DFT results

MoLiS2 (space group R-3m)
functional: r2SCAN
theoretical density: 4.500 g/cm^3
mean NN distance: 2.486 Å
lattice constant a: 3.318 Å
lattice parameter c: 19.39 Å
average S-site bond length (6 nearest neighbors): 2.507 Å

ZrY2SiO7 (space group Cm)
functional: MACE-MPA-0 (machine-learned potential)
minimum optical phonon frequency ω_min at the Γ point (imaginary modes negative): 94.00 cm⁻¹

ZnCdTe2 (space group P3m1), -3% equibiaxial strain in (0001)
functional: bond-order (force field)
minimum optical phonon frequency ω_min at the Γ point (imaginary modes negative): 60.65 cm⁻¹

Au3Sr2Sb3O8 (space group R32)
functional: PBE
formation energy per atom: -1.06 eV per atom

NiCoHfSi2 (space group I-4m2)
functional: PBE
magnetic moment per atom: 0.12 μB/atom

CaMnGeO5 (space group C2/c)
functional: PBE+U
lattice constant a: 6.663 Å
lattice constant b: 8.859 Å
lattice parameter c: 7.111 Å
conventional-cell β: 114.4 degrees

GaBSb2 (space group R3m)
functional: PBE
volume: 24.2 Å³ per atom

Ga2SeS (space group P-6m2)
functional: HSE06@PBE
calculated lowest direct bandgap: 1.874 eV

HfTiO4 (space group I-4m2), -0.8% biaxial strain in the (001) plane
functional: PBEsol
calculated band gap E_g: 2.34 eV
experimental value: HfTiO4 (orthorhombic, Pbcn): optical gap = 3.42 eV (film, annealed, indirect allowed transition, XPS Hf:Ti 0.38:0.62, optical absorption)

MoW3Se8 (space group Imm2), -1.6% equibiaxial strain in (010)
functional: MACE-MPA-0+D3(BJ) (machine-learned potential)
volume: 20.1 Å³ per atom

NiN6H12O4 (space group C2/m)
functional: r2SCAN+rVV10
lattice constant a: 10.46 Å
lattice constant b: 6.581 Å
lattice parameter c: 5.758 Å
theoretical density: 2.019 g/cm^3
mean NN distance: 1.128 Å
conventional-cell β: 114.8 degrees
experimental value: a = 10.628, b = 6.887, c = 5.974 Å (single crystal, 295 K, single-crystal X-ray diffraction, on the paper's own axes), density = 1.82 g/cm³ (trans, monoclinic, 295 K)

orthorhombic lithium thioindate
functional: SevenNet-l3i5 (machine-learned potential)
volume: 23.6 Å³ per atom
experimental value: volume = 22.43 Å³/atom (diffraction)

Sn5S3Se7 (space group P3m1), -1.5% equibiaxial strain in (0001)
functional: r2SCAN+D3(BJ)
lattice constant a: 3.720 Å
lattice parameter c: 31.05 Å
theoretical density: 5.545 g/cm^3
mean NN distance: 2.645 Å
minimum distance from S to its nearest neighbors: 2.589 Å
maximum distance from S to its first-shell neighbors: 2.591 Å

Mn3MgLi2O8 (space group R-3m), under uniaxial strain of -2.4% in the [0001] direction
functional: PET-OMat-S (machine-learned potential)
volume: 10.1 Å³ per atom

Ga2InN3 (space group Cm), under uniaxial strain of -2% in the [010] direction
functional: PW91
remark: doubtful
hole effective mass (harmonic mean over directions): 0.185 m0

AlIn3P3As (space group P1)
functional: PET-OMAD-S (machine-learned potential)
volume: 24.7 Å³ per atom

GaInAs2 (space group P3m1)
functional: HSE06
calculated band gap E_g: 0.53 eV
experimental value: Ga0.5In0.5As (alloy, F-43m): band gap = 0.81 eV

CoHo2Ge2 (space group C2/m)
functional: PBE
lattice constant a: 10.39 Å
lattice constant b: 4.179 Å
lattice parameter c: 10.16 Å
conventional-cell β: 117.5 degrees

Pb2ZrSnO6 (space group Amm2)
functional: r2SCAN
hole effective mass (harmonic mean over directions): 0.667 m0

AlInSbAs (space group Pmm2), in the InGaSbAs lattice
functional: PBE
mean NN distance: 2.623 Å
average Al-site bond length (4 nearest neighbors): 2.619 Å

sodium niobate (NaNbO3) (space group Pm)
functional: PBEsol
relative energy vs. the Pm-3m polymorph: -7.40 meV atom⁻¹

AlInO3 (space group I4/mcm)
functional: AM05
volume: 10.0 Å³ per atom

aluminum tantalate (AlTaO4) (space group I41md)
functional: PBEsol
remark: without LO-TO splitting
highest phonon wavenumber at q = 0 (without LO–TO splitting): 874 cm⁻¹

nickeline (NiAs) (space group P63/mmc), started as P63/mmc
functional: PET-OMat-S (machine-learned potential)
formation energy per atom: -0.28 eV per atom
experimental value: formation enthalpy = -73.3 kJ/mol, or -0.38 eV/atom (298.15 K)

MnSe (space group P4/nmm)
functional: rev-vdW-DF2
magnetic moment per atom: 0.68 μB/atom

Ge2CO6 (space group C2), +0.8% equibiaxial strain in (001)
functional: PBE+D3(BJ)
calculated band gap E_g: 3.75 eV

B2 ZnTi (space group Pm-3m)
functional: SevenNet-l3i5 (machine-learned potential)
formation energy per atom: -0.21 eV per atom

ZrWMo2Se2Te6 (space group Pm), at 2 GPa
functional: r2SCAN+rVV10
electronic density of states near the Fermi level (within about 0.4 eV): 0.354 states/eV per atom

GeSnC2 (space group R3m)
functional: LDA
volume: 13.4 Å³ per atom

Sn2Ru (space group P42/mnm)
functional: PET-MAD-S 1.6+D3(BJ) (machine-learned potential)
remark: without LO-TO splitting
highest phonon wavenumber at q = 0 (without LO–TO splitting): 262 cm⁻¹

ZrTi3VN5 (space group I4mm)
functional: AM05
electronic density of states near the Fermi level (within about 0.2 eV): 0.527 states/eV per atom
spin polarization near the Fermi level: 8.01 %
maximum local spin moment: 0.351 Bohr magnetons

In2Zn3GeO8 (space group Cm)
functional: SevenNet-0 (machine-learned potential)
formation energy per atom: -1.56 eV per atom